DFT results

Within HSE06, LiMnOS (space group P3m1) (remark: doubtful: the run may have ended in a false, metastable or unconverged electronic or spin state) is found to have a magnetic moment of 0.50 μ_B/atom.
Within r2SCAN, Na2PdMnF7 (space group Imma) is found to have a magnetic moment of 0.30 μ_B/atom.
Within r2SCAN, Fe7W (space group Im-3m) is found to have a magnetic moment of 1.88 μ_B/atom.
Within PBE+U, SrCaCr2O4 (space group I4/mmm) (remark: not the ground state) is found to have a magnetic moment of 1.00 μ_B/atom.
Within LDA, LaCrGe3 (space group P6_3/mmc) ((10-10) in-plane biaxial strain of -3%) is found to have a magnetic moment of 0.18 μ_B/atom. When unstrained LaCrGe3 (hexagonal, P63/mmc) is measured, the saturation moment per atom is 0.25 μB.
Fe2Pb (space group P63/mmc) was studied in PBEsol, where its magnetic moment equals 1.53 μ_B/atom.
Within r2SCAN, FeWS3Se (space group P3m1) (at 1.5 gigapascals) is found to have a magnetic moment of 0.32 μ_B/atom.
Na4Cr5O12 (space group P-3) was studied in r2SCAN, where its magnetic moment equals 0.48 μ_B/atom.
Within LDA, BaEuTi2O6 (space group I-42m) is found to have a magnetic moment of 0.68 μ_B/atom.
NiN6H12O4 (space group C2/m) was studied in HSE03, where its magnetic moment equals 0.09 μ_B/atom.
Fe2CoPtB2 (space group Fmm2) was studied in LDA (remark: doubtful), where its magnetic moment equals 0.71 μ_B/atom.
Within WC, BaCoSO (space group Cmcm) ((100) in-plane biaxial strain of +1%) is found to have a magnetic moment of 0.75 μ_B/atom.
L12 FePd3 (space group Pm-3m) was studied in r2SCAN, where its magnetic moment equals 1.11 μ_B/atom. As measured, it has a saturation moment per atom of 1.09 μB (Cu3Au type, 0 K, ordered state).
Within PBE, Ru2PtCoAl2 (space group P4mm) is found to have a magnetic moment of 0.40 μ_B/atom.
CsNaMnH6 (space group F-43m) was studied in PBE, where its magnetic moment equals 0.33 μ_B/atom.
NbVO4 (space group I41md) (-4.5% uniaxial strain along [001], other dimensions held) was studied in PBE, where its magnetic moment equals 0.30 μ_B/atom.